First-principles data

Crystal & Space group & System & experiment & Theory & Remark & Result \\
\hline
Ti3Ru2Ir & P4/mmm & - & - & LDA & - & calculated VBM–CBM gap 0.0 eV \\
monoclinic MnAu8Cu2 & C2/m & - & - & r²SCAN & - & total magnetic moment per atom 0.4 μB/atom \\
cubic LiMgPtPb & F-43m & - & - & HSE & - & second-order elastic constant C44 55.17 GPa; VRH Poisson's ratio 0.320; longitudinal sound velocity vl (polycrystalline) 3.488 km/s; shear sound speed (polycrystalline) 1.796 km/s; elastic-constant Debye temperature TD 229.3 K \\
cubic NaBi2 & Fd-3m & - & - & LDA & - & calculated VBM–CBM gap 0.0 eV \\
Ti7Rh6 & R-3m & - & - & r²SCAN & - & heat of formation -0.6 eV/atom \\
trigonal RuIrCo & P3m1 & - & - & PET-OMat-S (machine-learned potential) & - & frequency of the lowest Γ-point optical mode (negative values denote imaginary frequencies) 65.34 cm-1 \\
triclinic Ag2HgGeSOTe2 & P1 & -1% biaxial strain in the (001) plane & - & GGA-PBEsol & - & longest Ag bond length in the first coordination shell 2.938 Å; out-of-plane strain ε⊥ for the (001) orientation 1.449 % \\
monoclinic Cd2SnSe3S & Cm & Cm order with 50% unlike pairs & - & HSE & - & D_calc 5.085 g/cm³; nearest-neighbor distance averaged over all atoms 2.515 Å; lattice parameter a 11.91 Å; b 8.125 Å; unit-cell edge length c 8.271 Å; β (conventional cell) 90.71 ° \\
defect chalcopyrite HgGa2Se4 & - & +3% uniaxial strain along [001] & - & PET-OMat-S (machine-learned potential) & - & strain-induced change in total energy 2.274 meV atom⁻¹; uniaxial stress (+ tensile, − compressive) 0.931 GPa \\
Fe3Ge & Pm-3m & +1% uniaxial strain along [001] & - & PBEsol+DMFT & - & calculated VBM–CBM gap 0.0 eV \\
ScHf3C2Te2 & P-3m1 & P-3m1 order with 17% unlike pairs & - & GGA-PBEsol & - & heat of formation -0.9 eV/atom \\
ErTi2Ga4 & I4/mmm & +1% biaxial strain in the (001) plane & unstrained ErTi2Ga4 (I4/mmm): volume 17.57 Å³/atom (diffraction) & GGA-PBEsol & - & volume per atom 17 Å^3/atom \\
W2MnPtNi2 & P4mm & -1.6% biaxial strain in the (100) plane & - & SOGGA & - & density of states N(E) averaged over approximately EF ± 0.4 eV 0.906 states/eV per atom; maximum local spin moment 2.547 Bohr magnetons \\
trigonal ordered Hf0.25Zr0.75Zn2 & P3m1 & - & - & MACE-MPA-0 (machine-learned potential) & - & second-order elastic constant C44 50.41 GPa; VRH Poisson's ratio 0.275; longitudinal sound velocity vl (polycrystalline) 4.438 km/s; shear sound speed (polycrystalline) 2.472 km/s; elastic-constant Debye temperature TD 320.4 K \\
monoclinic C18H8N4Te2 & C2/m & - & - & r²SCAN & - & calculated VBM–CBM gap 0.0 eV \\
monoclinic W2S & C2/m & - & - & LDA & doubtful: it includes the strain energy of another functional's geometry & heat of formation -0.2 eV/atom \\
tetragonal Co5Pd4 & I4/mmm & - & - & rSCAN & - & calculated VBM–CBM gap 0.0 eV \\
CoV & Pm-3m & - & - & MS1 & - & volume per atom 12 Å^3/atom \\
trigonal ordered Ba0.5Sr0.5In2O4 & P-31m & - & - & GGA-PBEsol & - & frequency of the lowest Γ-point optical mode (negative values denote imaginary frequencies) -155.4 cm-1 \\
La3Ni2O7 & I4/mmm & - & - & optB88-vdW & - & calculated VBM–CBM gap 0.0 eV \\
Mg2HgS2Te & Imm2 & - & - & GGA-PBEsol & - & frequency of the lowest Γ-point optical mode (negative values denote imaginary frequencies) 42.90 cm-1 \\
tetragonal CsLi2Br3 & P-4m2 & - & - & GGA-PBEsol & without LO-TO splitting & highest Γ-point phonon frequency 360 cm-1 \\
vacancy-ordered double perovskite Cs2TeBr6 & - & - & volume 35.71 Å³/atom (diffraction) & GGA-PBEsol & - & volume per atom 36 Å^3/atom \\
triclinic C6H11NSe5 & P1 & at 8 GPa & - & r2SCAN+D3(BJ)-ATM & - & average electron effective mass 1.07 m_0 \\